Band gap: calculated and measured

As4S4 (P21/c)
- calculated, HSE06+D3: 2.36 eV
- expt.: 2.5 eV (realgar)
- expt.: 2.4 eV (α-realgar)

Lu3Co (Pnma)
- calculated, DFT (r2SCAN): 0.00 eV
- expt.: 0 eV (a metal, no gap)

La3Co (Pnma)
- calculated, DFT-PBEsol: 0.00 eV
- calculated, DFT (r2SCAN): 0.00 eV
- calculated, r2SCAN+rVV10: 0.00 eV
- calculated, SOGGA: 0.00 eV
- calculated, AM05: 0.00 eV
- calculated, vdW-DF2: 0.00 eV
- calculated, hybrid DFT (HSE06): 0.00 eV
- calculated, r2SCAN+SOC: 0.00 eV
- expt.: 0 eV (D0_11, a metal, no gap)

rosiaite (PbSb2O6)
- calculated, DFT-PBE: 1.94 eV
- calculated, PBE0: 3.81 eV
- calculated, DFT (r2SCAN): 2.59 eV
- calculated, DFT (LDA): 1.88 eV
- calculated, r2SCAN-L: 2.27 eV
- calculated, GW (G0W0 from PBE): 3.54 eV
- calculated, hybrid DFT (HSE06): 3.34 eV
- calculated, DFT-PBEsol: 1.90 eV
- expt.: 3.54 eV (powder, UV-vis diffuse reflectance)

montroydite (HgO) (Pnma)
- calculated, PBEsol0: 2.88 eV
- calculated, GW (G0W0 from r2SCAN): 2.67 eV
- calculated, DFT (LDA): 1.06 eV
- calculated, GLLB-SC: 2.58 eV
- calculated, GW (G0W0 from PBE): 2.09 eV
- calculated, DFT-PBEsol: 1.09 eV
- calculated, DFT (r2SCAN): 1.62 eV
- calculated, PBE0: 2.83 eV
- expt.: 2.21 eV (300 K)
- expt.: 2.2 eV
- expt.: 2.19 eV (powder, photoconductivity)
- expt.: 1.9 eV (powder)

Ruddlesden–Popper K2SrTa2O7
- calculated, DFT-PBEsol: 2.03 eV
- calculated, DFT (r2SCAN): 2.61 eV
- calculated, AK13: 2.75 eV
- calculated, HSE03: 3.26 eV
- calculated, MS2: 2.25 eV
- calculated, DFT-PBE: 2.14 eV
- calculated, hybrid DFT (HSE06): 3.61 eV
- calculated, DFT (LDA): 1.97 eV
- expt.: 3.8 eV (optical gap, roughly, at an unstated temperature, by diffuse reflectance, on a powder)

monoclinic Ga2O3
- calculated, DFT (LDA): 2.19 eV
- calculated, DFT (r2SCAN): 2.94 eV
- calculated, mBJ: 4.50 eV
- calculated, DFT-PBEsol: 2.21 eV
- calculated, GW (G0W0 from HSE06): 5.41 eV
- calculated, hybrid DFT (HSE06): 4.17 eV
- calculated, GW (G0W0 from PBE): 3.70 eV
- calculated, PBE0: 4.90 eV
- expt.: 4.9 eV (monoclinic)

PbI2 (P63mc)
- calculated, PBE+D3(BJ): 2.19 eV
- calculated, HSE06@PBE: 2.80 eV
- calculated, PBEsol+D3(BJ): 2.07 eV
- calculated, RPBE+D3: 2.32 eV
- calculated, r2SCAN+rVV10: 2.54 eV
- expt.: 2.56 eV (4-layer polytype, 4.2 K)

Nb2Al (P42/mnm)
- calculated, r2SCAN+rVV10: 0.00 eV
- calculated, DFT (r2SCAN): 0.00 eV
- expt.: 0 eV (a metal, no gap)

YGe2 (I41/amd)
- calculated, GAM: 0.00 eV
- calculated, BLYP: 0.00 eV
- calculated, HSE12s: 0.00 eV
- calculated, hybrid DFT (HSE06): 0.00 eV
- calculated, DFT (r2SCAN): 0.00 eV
- calculated, DFT (LDA): 0.00 eV
- calculated, SCAN+rVV10: 0.00 eV
- calculated, DFT-PBEsol: 0.00 eV
- expt.: 0 eV (Cc (tetragonal), a metal, no gap)

MoB (I41/amd)
- calculated, SCAN+rVV10: 0.00 eV
- calculated, DFT (LDA): 0.00 eV
- calculated, DFT-PBE: 0.00 eV
- calculated, vdW-DF3-opt1: 0.00 eV
- calculated, DFT (r2SCAN): 0.00 eV
- calculated, DFT-PBEsol: 0.00 eV
- calculated, hybrid DFT (HSE06): 0.00 eV
- calculated, HSE12: 0.00 eV
- expt.: 0 eV (α, metallic, no gap)

CaAu5 (F-43m)
- calculated, TPSS: 0.00 eV
- calculated, SCAN: 0.00 eV
- calculated, DFT-PBEsol: 0.00 eV
- calculated, hybrid DFT (HSE06): 0.00 eV
- calculated, DFT-PBE: 0.00 eV
- calculated, DFT (LDA): 0.00 eV
- calculated, PBE+D3(BJ): 0.00 eV
- calculated, DFT (r2SCAN): 0.00 eV
- expt.: 0 eV (AuBe5 type, a metal, no gap)